| crystal | space group | system | theory | remark | result | expt. |
|---|---|---|---|---|---|---|
| tetragonal CoNi4 | I4/m | under +3% shear between [110] and [001] | HSE06 | - | net spin moment 1.1 μB per atom | - |
| hexagonal F6Rb2U | P-62m | - | PBEsol | - | V/N 17 Å³/atom | F6Rb2U (Cmcm): volume = 17.70 Å³/atom (diffraction) |
| pyrochlore O7V2Y2 | - | at p = 6 GPa | PBEsol | doubtful | density of states within about 0.4 eV of the Fermi energy 0.474 states/eV per atom | - |
| monoclinic Al3LaO9Y2 | Cm | - | PBEsol | - | heat of formation -3.2 eV atom⁻¹ | - |